[LDA] NiTi austenite: volume = 12.7 Å³/atom [expt.: NiTi (P21/m): volume = 13.70 Å³/atom (diffraction)]
[PBE0] cubic germanium monotelluride (Fm3̄m): theoretical band gap = 0.96 eV [expt.: GeTe (distorted rock salt, R3m): band gap = 0.6 eV]